First-principles data

In the lab, LaRhAs (I41md) shows a volume of 21.84 Å³/atom (diffraction). Calculations on LaRhAs [P4/nmm] with r²SCAN+rVV10 yield an average volume per atom of 21.4 Å³ per atom.
Calculations on Th5Pb4 [P63/mcm] with r2SCAN yield an average volume per atom of 30.9 Å³ per atom.
Calculations on HfCu4In [R-3m] with r2SCAN yield an average volume per atom of 14.5 Å³ per atom.
Calculations on Ti2OsAu2 [I4/mmm] with r²SCAN+rVV10 yield an average volume per atom of 15.7 Å³ per atom.
Calculations on MnClF [R-3m] with r²SCAN+rVV10 yield an average volume per atom of 16.9 Å³ per atom.
Calculations on Sc16Sn4O19F18 [P1] (no spin) with HSE06+D3 yield an average volume per atom of 11.9 Å³ per atom.
With r²SCAN+rVV10, we obtain for PbSnO4 [P2/c] an average volume per atom of 12.7 Å³ per atom.
With optB86b-vdW, we obtain for Lu2CI2 [R-3m] an average volume per atom of 25.1 Å³ per atom.
Calculations on Tl2BiCu3Se4 [P21/m] with r²SCAN+rVV10 yield an average volume per atom of 23.4 Å³ per atom.
With r2SCAN, we obtain for Li2BaO2 [C2/c] an average volume per atom of 13.9 Å³ per atom.
With PBE, we obtain for Cs2Cu5Au13 [C2/m] an average volume per atom of 22.8 Å³ per atom.
Calculations on TlScO2 [R-3m] with r2SCAN yield an average volume per atom of 14.6 Å³ per atom.
When YOF (R-3m) is measured, the volume is 13.10 Å³/atom (diffraction). With r2SCAN, we obtain for YOF (yttrium oxyfluoride) [P-43m] an average volume per atom of 13.2 Å³ per atom.
With PBE, we obtain for BaRu2P2 [I4/mmm] an average volume per atom of 20.1 Å³ per atom.
With r2SCAN, we obtain for Mg2PtO4 [Imma] an average volume per atom of 11.1 Å³ per atom.
With r²SCAN+rVV10, we obtain for BaCuScTe3 [Cmcm] an average volume per atom of 29.0 Å³ per atom.
Calculations on chalcopyrite ZnSiSb2 with r2SCAN yield an average volume per atom of 27.5 Å³ per atom.
Calculations on BaPtP [P213] with r²SCAN+rVV10 yield an average volume per atom of 23.3 Å³ per atom.
Measurements on CoS2 (Pa-3) find a volume of 14.16 Å³/atom (295 K, diffraction). With PBE, we obtain for CoS2 [P-3m1] an average volume per atom of 15.4 Å³ per atom.
With r2SCAN, we obtain for Ca3Be2As2S2 [R-3m] an average volume per atom of 20.0 Å³ per atom.
With r²SCAN+rVV10, we obtain for Na3MgSbS [P4/nmm] an average volume per atom of 25.5 Å³ per atom.
In experiments on BaZn2Si2O7 (Cmc21), the volume is 13.93 Å³/atom (diffraction). Calculations on BaZn2Si2O7 [Cmcm] with r2SCAN yield an average volume per atom of 14.0 Å³ per atom.
Calculations on LaPt3B2 [P6/mmm] with r2SCAN yield an average volume per atom of 14.7 Å³ per atom.
With r²SCAN+rVV10, we obtain for Ba3InN [Pm-3m] an average volume per atom of 34.4 Å³ per atom.
Calculations on BiMgAsTe4 [C2/m] with r²SCAN+rVV10 yield an average volume per atom of 31.6 Å³ per atom.
Experiment gives LuIr (Pm-3m) a volume of 18.50 Å³/atom (diffraction). Calculations on CsCl-type LuIr with r2SCAN yield an average volume per atom of 18.6 Å³ per atom.
Calculations on inverse perovskite Ba3SiO with r2SCAN yield an average volume per atom of 30.9 Å³ per atom.
Calculations on CaNdNi2 [P3m1] with r2SCAN yield an average volume per atom of 24.8 Å³ per atom.
Calculations on NdNi2P2 [I4/mmm] with r2SCAN yield an average volume per atom of 14.8 Å³ per atom.
In the lab, NiSe2 (Pa-3) shows a volume of 17.65 Å³/atom (diffraction). Calculations on pyrite-type nickel diselenide [Pa-3] with r²SCAN+rVV10 yield an average volume per atom of 17.9 Å³ per atom.
With r²SCAN+rVV10, we obtain for CaBeZnAs2 [P-3m1] an average volume per atom of 19.1 Å³ per atom.
With r²SCAN+rVV10, we obtain for Ba2TeF2 [P-3m1] an average volume per atom of 28.5 Å³ per atom.